At the PET-OMat-S (machine-learned potential) level, SrGaAlS₄ (P4/nbm, No. 125) shows a Voigt–Reuss–Hill shear modulus of 20.12 GPa, an isotropic Young's modulus in the Voigt–Reuss–Hill (VRH) scheme of 50.32 GPa, an elastic stiffness constant C11 of 53.99 GPa, an elastic stiffness constant C12 of 20.33 GPa, an elastic stiffness constant C13 of 14.56 GPa and an elastic stiffness constant C33 of 104.6 GPa. According to SevenNet-l3i5 (machine-learned potential), Hf₅MoNi₄ (P4/mmm, No. 123) (in the Hf₅MoRu₄ lattice) has a Voigt–Reuss–Hill shear modulus of 30.43 GPa, an isotropic Young's modulus in the Voigt–Reuss–Hill (VRH) scheme of 84.65 GPa, an elastic stiffness constant C11 of 178.1 GPa, an elastic stiffness constant C12 of 99.89 GPa, an elastic stiffness constant C13 of 106.8 GPa and an elastic stiffness constant C33 of 182.9 GPa. At the GFN1-xTB (tight binding) level, bcc columbium shows a Voigt–Reuss–Hill shear modulus of 35.92 GPa, an isotropic Young's modulus in the Voigt–Reuss–Hill (VRH) scheme of 96.13 GPa, an elastic stiffness constant C11 of 140.7 GPa, an elastic stiffness constant C12 of 78.10 GPa, an elastic stiffness constant C44 of 39.37 GPa and a ν_VRH of 0.338. In experiments on it, the shear modulus is 37.1 GPa (polycrystal, ultrasonic interferometry), the Young's modulus is 105 GPa (bcc), the C11 is 236 GPa (bcc, single crystal), the C12 is 133 GPa (bcc), the C44 is 28.4 GPa (single crystal, 298 K) and the Poisson's ratio is 0.38 (bcc, 293 K). According to SevenNet-l3i5 (machine-learned potential), TaMoMn (Imma, No. 74) has a Voigt–Reuss–Hill shear modulus of 48.49 GPa, an isotropic Young's modulus in the Voigt–Reuss–Hill (VRH) scheme of 135.1 GPa, a ν_VRH of 0.393, a longitudinal sound speed in the polycrystalline material of 4.786 km s⁻¹, an aggregate shear-wave velocity VS of 2.012 km s⁻¹ and a Debye temperature derived from elastic moduli of 272.7 K. According to MACE-MPA-0 (machine-learned potential), BaSrZnBi₂ (Cmc2₁, No. 36) has a Voigt–Reuss–Hill shear modulus of 14.61 GPa, an isotropic Young's modulus in the Voigt–Reuss–Hill (VRH) scheme of 36.85 GPa, a ν_VRH of 0.261, a longitudinal sound speed in the polycrystalline material of 2.631 km s⁻¹, an aggregate shear-wave velocity VS of 1.497 km s⁻¹ and a Debye temperature derived from elastic moduli of 149.9 K. At the SevenNet-0 (machine-learned potential) level, TiGeO₄ (Cmmm, No. 65) shows a Voigt–Reuss–Hill shear modulus of 106.5 GPa, an isotropic Young's modulus in the Voigt–Reuss–Hill (VRH) scheme of 269.2 GPa, a ν_VRH of 0.264, a longitudinal sound speed in the polycrystalline material of 8.170 km s⁻¹, an aggregate shear-wave velocity VS of 4.623 km s⁻¹ and a Debye temperature derived from elastic moduli of 704.6 K. At the MACE-MPA-0+D3(BJ) (machine-learned potential) level, Ba₂HfO₄ (I4/mmm, No. 139) (under an applied pressure of 15 GPa) shows a Voigt–Reuss–Hill shear modulus of 66.50 GPa, an isotropic Young's modulus in the Voigt–Reuss–Hill (VRH) scheme of 178.0 GPa, an elastic stiffness constant C11 of 335.1 GPa, an elastic stiffness constant C12 of 97.19 GPa, an elastic stiffness constant C13 of 114.1 GPa and an elastic stiffness constant C33 of 327.3 GPa. At the MACE-MPA-0+D3(BJ) (machine-learned potential) level, Al₈P₇As (Fmm2, No. 42) shows a Voigt–Reuss–Hill shear modulus of 43.09 GPa, an isotropic Young's modulus in the Voigt–Reuss–Hill (VRH) scheme of 113.2 GPa, a ν_VRH of 0.314, an empirically estimated Vickers hardness of 6.506 GPa, a longitudinal sound speed in the polycrystalline material of 7.851 km s⁻¹ and an aggregate shear-wave velocity VS of 4.087 km s⁻¹. At the EAM (force field) level, Ti₃MoCo₂Cu₂ (P4mm, No. 99) shows a Voigt–Reuss–Hill shear modulus of 42.07 GPa, an isotropic Young's modulus in the Voigt–Reuss–Hill (VRH) scheme of 113.5 GPa, an elastic stiffness constant C11 of 220.5 GPa, an elastic stiffness constant C12 of 43.63 GPa, an elastic stiffness constant C13 of 114.0 GPa and an elastic stiffness constant C33 of 147.8 GPa. At the SevenNet-l3i5 (machine-learned potential) level, La₄CoBi₂ (Cmmm, No. 65) (remark: doubtful: it relaxed to a cell whose proportions differ from the given one's by over 8%) shows a Voigt–Reuss–Hill shear modulus of 13.31 GPa, an isotropic Young's modulus in the Voigt–Reuss–Hill (VRH) scheme of 36.42 GPa, an E − E(I4/mmm) of 43.76 meV atom⁻¹, a ν_VRH of 0.368, a longitudinal sound speed in the polycrystalline material of 2.863 km s⁻¹ and an aggregate shear-wave velocity VS of 1.309 km s⁻¹. According to N12, RbGeBi (P63mc) has a Voigt–Reuss–Hill shear modulus of 11.67 GPa, an isotropic Young's modulus in the Voigt–Reuss–Hill (VRH) scheme of 29.61 GPa, an elastic stiffness constant C11 of 40.15 GPa, an elastic stiffness constant C12 of 18.59 GPa, an elastic stiffness constant C13 of 10.52 GPa and an elastic stiffness constant C33 of 34.71 GPa. According to MACE-MPA-0 (machine-learned potential), Mo₅Cr₃ (Cmmm, No. 65) has a Voigt–Reuss–Hill shear modulus of 114.3 GPa, an isotropic Young's modulus in the Voigt–Reuss–Hill (VRH) scheme of 306.3 GPa, a ν_VRH of 0.340, a longitudinal sound speed in the polycrystalline material of 7.136 km s⁻¹, an aggregate shear-wave velocity VS of 3.511 km s⁻¹ and a Debye temperature derived from elastic moduli of 484.3 K. At the PET-MAD-S 1.6 (machine-learned potential) level, CsYO₂ (P6₃/mmc, No. 194) (under an applied pressure of 10 GPa) shows a Voigt–Reuss–Hill shear modulus of 55.05 GPa, an isotropic Young's modulus in the Voigt–Reuss–Hill (VRH) scheme of 143.6 GPa, an elastic stiffness constant C11 of 235.0 GPa, an elastic stiffness constant C12 of 86.83 GPa, an elastic stiffness constant C13 of 66.59 GPa and an elastic stiffness constant C33 of 199.8 GPa. At the PET-OMat-S (machine-learned potential) level, Nb₂Ti₃N₅ (P-6m2, No. 187) shows a Voigt–Reuss–Hill shear modulus of 179.8 GPa, an isotropic Young's modulus in the Voigt–Reuss–Hill (VRH) scheme of 443.0 GPa, an elastic stiffness constant C11 of 521.7 GPa, an elastic stiffness constant C12 of 143.6 GPa, an elastic stiffness constant C13 of 116.8 GPa and an elastic stiffness constant C33 of 691.3 GPa. According to PET-OMAD-S (machine-learned potential), SrAsP₂ (P-1, No. 2) has a Voigt–Reuss–Hill shear modulus of 25.96 GPa, an isotropic Young's modulus in the Voigt–Reuss–Hill (VRH) scheme of 65.54 GPa, a ν_VRH of 0.262, a longitudinal sound speed in the polycrystalline material of 4.436 km s⁻¹, an aggregate shear-wave velocity VS of 2.518 km s⁻¹ and a Debye temperature derived from elastic moduli of 294.1 K. According to MACE-MPA-0 (machine-learned potential), Hf₃VCo₄ (P4/mmm, No. 123) has a Voigt–Reuss–Hill shear modulus of 48.09 GPa, an isotropic Young's modulus in the Voigt–Reuss–Hill (VRH) scheme of 130.6 GPa, an elastic stiffness constant C11 of 201.5 GPa, an elastic stiffness constant C12 of 123.3 GPa, an elastic stiffness constant C13 of 130.3 GPa and an elastic stiffness constant C33 of 212.1 GPa. According to PET-OMAD-S (machine-learned potential), In3GaTe4 (Pmmm) has a Voigt–Reuss–Hill shear modulus of 18.15 GPa, an isotropic Young's modulus in the Voigt–Reuss–Hill (VRH) scheme of 48.21 GPa, a ν_VRH of 0.328, a longitudinal sound speed in the polycrystalline material of 3.216 km s⁻¹, an aggregate shear-wave velocity VS of 1.626 km s⁻¹ and a Debye temperature derived from elastic moduli of 178.8 K. According to PET-OMAD-S (machine-learned potential), Sr₄N₂HCl (R-3m, No. 166) has a Voigt–Reuss–Hill shear modulus of 35.92 GPa, an isotropic Young's modulus in the Voigt–Reuss–Hill (VRH) scheme of 87.26 GPa, an elastic stiffness constant C11 of 104.3 GPa, an elastic stiffness constant C12 of 28.54 GPa, an elastic stiffness constant C13 of 23.01 GPa and an elastic stiffness constant C33 of 101.1 GPa. At the PET-MAD-S 1.6 (machine-learned potential) level, Ta₄ZrC₄ (I4/m, No. 87) shows a Voigt–Reuss–Hill shear modulus of 119.0 GPa, an isotropic Young's modulus in the Voigt–Reuss–Hill (VRH) scheme of 304.6 GPa, an elastic stiffness constant C11 of 440.8 GPa, an elastic stiffness constant C12 of 135.8 GPa, an elastic stiffness constant C13 of 101.7 GPa and an elastic stiffness constant C33 of 516.4 GPa. At the PET-OMAD-S (machine-learned potential) level, ZnInAsTe (R3m, No. 160) shows a Voigt–Reuss–Hill shear modulus of 23.47 GPa, an isotropic Young's modulus in the Voigt–Reuss–Hill (VRH) scheme of 60.86 GPa, an elastic stiffness constant C11 of 88.14 GPa, an elastic stiffness constant C12 of 34.01 GPa, an elastic stiffness constant C13 of 27.54 GPa and an elastic stiffness constant C33 of 94.35 GPa. According to DFT-PBEsol, CsNaOsO₄ (I-4, No. 82) has a Voigt–Reuss–Hill shear modulus of 5.38 GPa, an isotropic Young's modulus in the Voigt–Reuss–Hill (VRH) scheme of 14.54 GPa, an elastic stiffness constant C11 of 29.02 GPa, an elastic stiffness constant C12 of 8.36 GPa, an elastic stiffness constant C13 of 12.15 GPa and an elastic stiffness constant C33 of 24.32 GPa. According to PBEsol+D3(BJ), CdSnO3 (R32) has a Voigt–Reuss–Hill shear modulus of 50.94 GPa, an isotropic Young's modulus in the Voigt–Reuss–Hill (VRH) scheme of 137.7 GPa, an elastic stiffness constant C11 of 253.3 GPa, an elastic stiffness constant C12 of 157.8 GPa and an elastic stiffness constant C13 of 103.0 GPa. According to PET-OMat-S (machine-learned potential), Cr4AgCdSe8 (F-43m) has a Voigt–Reuss–Hill shear modulus of 21.03 GPa, an isotropic Young's modulus in the Voigt–Reuss–Hill (VRH) scheme of 56.89 GPa, an elastic stiffness constant C11 of 86.63 GPa, an elastic stiffness constant C12 of 52.97 GPa, an elastic stiffness constant C44 of 24.42 GPa and a ν_VRH of 0.352. At the MACE-MPA-0 (machine-learned potential) level, CaLa₂TiP₄ (P2/m, No. 10) shows a Voigt–Reuss–Hill shear modulus of 43.27 GPa, an isotropic Young's modulus in the Voigt–Reuss–Hill (VRH) scheme of 108.4 GPa, a ν_VRH of 0.253, a longitudinal sound speed in the polycrystalline material of 5.456 km s⁻¹, an aggregate shear-wave velocity VS of 3.138 km s⁻¹ and a Debye temperature derived from elastic moduli of 364.2 K. According to MACE-MPA-0 (machine-learned potential), BaFe₂Sb₄O₁₄ (C2/c, No. 15) has a Voigt–Reuss–Hill shear modulus of 21.53 GPa, an isotropic Young's modulus in the Voigt–Reuss–Hill (VRH) scheme of 56.51 GPa, a ν_VRH of 0.312, a longitudinal sound speed in the polycrystalline material of 3.994 km s⁻¹, an aggregate shear-wave velocity VS of 2.086 km s⁻¹ and a Debye temperature derived from elastic moduli of 279.6 K. At the PET-OMat-S (machine-learned potential) level, LiNi₂As₂ (I4/mmm, No. 139) shows a Voigt–Reuss–Hill shear modulus of 18.15 GPa, an isotropic Young's modulus in the Voigt–Reuss–Hill (VRH) scheme of 50.58 GPa, an elastic stiffness constant C11 of 125.7 GPa, an elastic stiffness constant C12 of 38.22 GPa, an elastic stiffness constant C13 of 65.45 GPa and an elastic stiffness constant C33 of 130.1 GPa. According to MACE-MPA-0 (machine-learned potential), Ta₃Co₂Mo₄ (P-3m1, No. 164) has a Voigt–Reuss–Hill shear modulus of 59.86 GPa, an isotropic Young's modulus in the Voigt–Reuss–Hill (VRH) scheme of 164.9 GPa, an elastic stiffness constant C11 of 302.2 GPa, an elastic stiffness constant C12 of 175.8 GPa, an elastic stiffness constant C13 of 187.1 GPa and an elastic stiffness constant C33 of 314.4 GPa. At the PET-OMat-S (machine-learned potential) level, In₃Al₂P₃As₂ (Cm, No. 8) shows a Voigt–Reuss–Hill shear modulus of 33.94 GPa, an isotropic Young's modulus in the Voigt–Reuss–Hill (VRH) scheme of 86.12 GPa, a ν_VRH of 0.269, an empirically estimated Vickers hardness of 5.125 GPa, a longitudinal sound speed in the polycrystalline material of 5.032 km s⁻¹ and an aggregate shear-wave velocity VS of 2.830 km s⁻¹. According to DFT (r2SCAN), NpTe (neptunium monotelluride) (Fm-3m, No. 225) (remark: doubtful) has a Voigt–Reuss–Hill shear modulus of 38.43 GPa, an isotropic Young's modulus in the Voigt–Reuss–Hill (VRH) scheme of 93.54 GPa, an elastic stiffness constant C11 of 185.0 GPa, an elastic stiffness constant C12 of -9.93 GPa, an elastic stiffness constant C44 of 18.19 GPa and a ν_VRH of 0.217. At the SevenNet-l3i5 (machine-learned potential) level, RuCo4Cu4 (I4/mmm) shows a Voigt–Reuss–Hill shear modulus of 70.54 GPa, an isotropic Young's modulus in the Voigt–Reuss–Hill (VRH) scheme of 191.8 GPa, an elastic stiffness constant C11 of 328.8 GPa, an elastic stiffness constant C12 of 131.8 GPa, an elastic stiffness constant C13 of 209.4 GPa and an elastic stiffness constant C33 of 304.6 GPa. According to PET-OMat-S (machine-learned potential), RbTaBr₃ (P6₃/mmc, No. 194) has a Voigt–Reuss–Hill shear modulus of 7.31 GPa, an isotropic Young's modulus in the Voigt–Reuss–Hill (VRH) scheme of 18.97 GPa, an elastic stiffness constant C11 of 19.60 GPa, an elastic stiffness constant C12 of 16.87 GPa, an elastic stiffness constant C13 of -3.67 GPa and an elastic stiffness constant C33 of 95.01 GPa. According to PET-OMat-S (machine-learned potential), Mg₂Hg₅S₅Se₂ (Cm, No. 8) has a Voigt–Reuss–Hill shear modulus of 16.02 GPa, an isotropic Young's modulus in the Voigt–Reuss–Hill (VRH) scheme of 43.23 GPa, a ν_VRH of 0.349, a longitudinal sound speed in the polycrystalline material of 3.377 km s⁻¹, an aggregate shear-wave velocity VS of 1.626 km s⁻¹ and a Debye temperature derived from elastic moduli of 181.8 K.